In$_{2}$Al$_{2}$PAs$_{3}$ [R3m], [1-100]–[11-20] shear strain: +1.12% | GFN1-xTB (tight binding) | lowest ω$_{opt}$(Γ) (< 0 if imaginary): 10.87 1/cm
ScZrSi2Bi2 [P4mm] | SG4 | lowest ω$_{opt}$(Γ) (< 0 if imaginary): 81.96 1/cm
Cs3TlF4 [R3m], +2% biaxial strain in the (0001) plane, other dimensions held | PET-MAD-S 1.6 (machine-learned potential) | lowest ω$_{opt}$(Γ) (< 0 if imaginary): 23.70 1/cm
CsZn2 intermetallic [No. 74] | PBEsol | lowest ω$_{opt}$(Γ) (< 0 if imaginary): -44.66 1/cm
Fr$_{2}$K$_{3}$Cl$_{5}$ [C2/m] | PET-MAD-S 1.6 (machine-learned potential) | lowest ω$_{opt}$(Γ) (< 0 if imaginary): 26.71 1/cm
NaLi2KI4 [I-42m] | SevenNet-0 (machine-learned potential) | lowest ω$_{opt}$(Γ) (< 0 if imaginary): 34.96 1/cm
MoPt$_{2}$Ag [P4/mmm] | r2SCAN | lowest ω$_{opt}$(Γ) (< 0 if imaginary): 86.06 1/cm
NbPtCu$_{2}$ [P4/mmm] | PBEsol | lowest ω$_{opt}$(Γ) (< 0 if imaginary): 82.26 1/cm
Sm$_{2}$SbO$_{2}$ [I4/mmm] | SevenNet-l3i5 (machine-learned potential) | lowest ω$_{opt}$(Γ) (< 0 if imaginary): 64.55 1/cm
Ag$_{3}$SO$_{4}$F [P-43m], -1% [110] uniaxial strain | PBEsol | lowest ω$_{opt}$(Γ) (< 0 if imaginary): 28.23 1/cm
M-type lutetium tantalate, -1.5% [001] uniaxial strain | PBEsol | lowest ω$_{opt}$(Γ) (< 0 if imaginary): 102.7 1/cm | direction-averaged optical dielectric constant: 4.821 | long-wavelength index of refraction (isotropic average): 2.196; vs measured: unstrained LuTaO4 (M'-type fergusonite, P2/a, P2/c): electronic permittivity 4.18 (ceramic, 300 K, infrared reflectivity fit)
RbSc$_{2}$Cl$_{7}$ [Cmmm], (001)-plane biaxial strain: +1.5% | r2SCAN | lowest ω$_{opt}$(Γ) (< 0 if imaginary): 42.36 1/cm | direction-averaged optical dielectric constant: 3.413 | long-wavelength index of refraction (isotropic average): 1.847
LaPdMnGe$_{2}$ [I-4m2] | r2SCAN | lowest ω$_{opt}$(Γ) (< 0 if imaginary): 72.91 1/cm
SrMgSb [I4/mmm], at p = 8 GPa | SevenNet-0+D3(BJ) (machine-learned potential) | lowest ω$_{opt}$(Γ) (< 0 if imaginary): 47.89 1/cm
tetragonal rutile tin dioxide, +0.8% [110] uniaxial strain | PET-OMat-S (machine-learned potential) | lowest ω$_{opt}$(Γ) (< 0 if imaginary): -61.40 1/cm
B$_{2}$AsSb [P-4m2], [100]–[001] shear strain: +4.5% | r2SCAN | lowest ω$_{opt}$(Γ) (< 0 if imaginary): 160.9 1/cm | average κ$_{L}$ at room temperature: 271.7 W m⁻¹ K⁻¹ | in-plane (⊥ c) lattice thermal conductivity at room temperature: 308.9 W m⁻¹ K⁻¹ | κ$_{L}$ along the c axis at room temperature: 197.3 W m⁻¹ K⁻¹ | isotopically pure lattice thermal conductivity κ$_{pure}$ at room temperature, averaged over x, y and z: 358.4 W m⁻¹ K⁻¹
Ca$_{3}$SeC$_{3}$ [Cmmm], +1.5% uniaxial deformation along [010], cell otherwise fixed | HSE06 | lowest ω$_{opt}$(Γ) (< 0 if imaginary): 56.75 1/cm
Mg$_{3}$Zn$_{5}$S$_{5}$Te$_{3}$ [P3m1] | r2SCAN | lowest ω$_{opt}$(Γ) (< 0 if imaginary): 20.98 1/cm | average κ$_{L}$ at room temperature: 5.207 W m⁻¹ K⁻¹ | in-plane (⊥ c) lattice thermal conductivity at room temperature: 6.538 W m⁻¹ K⁻¹ | κ$_{L}$ along the c axis at room temperature: 2.546 W m⁻¹ K⁻¹ | isotopically pure lattice thermal conductivity κ$_{pure}$ at room temperature, averaged over x, y and z: 5.370 W m⁻¹ K⁻¹
Ca$_{3}$PbO$_{5}$ [P-43m] | BEEF-vdW | lowest ω$_{opt}$(Γ) (< 0 if imaginary): -85.78 1/cm
NbPt2S6 [C2/m] | r2SCAN+rVV10 | lowest ω$_{opt}$(Γ) (< 0 if imaginary): -93.77 1/cm
scandium(III) sulfide [R-3c] | r2SCAN | lowest ω$_{opt}$(Γ) (< 0 if imaginary): 122.0 1/cm | average κ$_{L}$ at room temperature: 6.945 W m⁻¹ K⁻¹ | in-plane (⊥ c) lattice thermal conductivity at room temperature: 6.186 W m⁻¹ K⁻¹ | κ$_{L}$ along the c axis at room temperature: 8.463 W m⁻¹ K⁻¹ | isotopically pure lattice thermal conductivity κ$_{pure}$ at room temperature, averaged over x, y and z: 6.968 W m⁻¹ K⁻¹
CaAg$_{4}$P$_{2}$ [Cmmm], (001)-plane biaxial strain: -0.8% | HSE06 | lowest ω$_{opt}$(Γ) (< 0 if imaginary): 70.27 1/cm
Li$_{2}$BaCdSb$_{2}$ [C2/m] | AM05 (remark: doubtful: this method may have relaxed the cell to another structure than the given one) | lowest ω$_{opt}$(Γ) (< 0 if imaginary): 39.66 1/cm
Li$_{2}$AgPO$_{4}$ [I-42m] | PET-MAD-S 1.6 (machine-learned potential) | lowest ω$_{opt}$(Γ) (< 0 if imaginary): 83.64 1/cm | average κ$_{L}$ at room temperature: 3.096 W m⁻¹ K⁻¹ | in-plane (⊥ c) lattice thermal conductivity at room temperature: 3.469 W m⁻¹ K⁻¹ | κ$_{L}$ along the c axis at room temperature: 2.349 W m⁻¹ K⁻¹ | isotopically pure lattice thermal conductivity κ$_{pure}$ at room temperature, averaged over x, y and z: 3.121 W m⁻¹ K⁻¹
InGaPoSe$_{2}$ [Cc] | r2SCAN | lowest ω$_{opt}$(Γ) (< 0 if imaginary): 32.31 1/cm
LaCoNiAs$_{2}$ [I-4m2], -3% uniaxial deformation along [001], cell otherwise fixed | r2SCAN (remark: doubtful: it relaxed to a cell whose proportions differ from the given one's by over 8%) | lowest ω$_{opt}$(Γ) (< 0 if imaginary): 108.8 1/cm
MgY2Te4 [R-3m] | BEEF-vdW | lowest ω$_{opt}$(Γ) (< 0 if imaginary): 28.22 1/cm
ordered Si$_{0.5}$Ge$_{0.1}$Sn$_{0.4}$ [R3m] | r2SCAN | lowest ω$_{opt}$(Γ) (< 0 if imaginary): 41.09 1/cm
MgIrRhAl [F-43m] | MACE-MPA-0 (machine-learned potential) | lowest ω$_{opt}$(Γ) (< 0 if imaginary): 167.5 1/cm
Cd$_{3}$Se$_{2}$Te [P3m1], (0001)-plane biaxial strain: -1.5% | r2SCAN | lowest ω$_{opt}$(Γ) (< 0 if imaginary): 18.57 1/cm
Rh2CoAl3 [P-3m1] | PBEsol | lowest ω$_{opt}$(Γ) (< 0 if imaginary): 182.8 1/cm | ab-plane electron-phonon resistivity at room temperature: 4.479 μΩ·cm | c-axis electron-phonon resistivity at room temperature: 4.413 μΩ·cm | EPC constant λ: 0.096 | average distance an electron travels between collisions at room temperature: 53.17 nm
ordered In$_{0.25}$Al$_{0.75}$As [Pmm2], using the InAl$_{3}$P$_{4}$ cell parameters | r2SCAN | lowest ω$_{opt}$(Γ) (< 0 if imaginary): 53.32 1/cm | direction-averaged optical dielectric constant: 8.522 | long-wavelength index of refraction (isotropic average): 2.919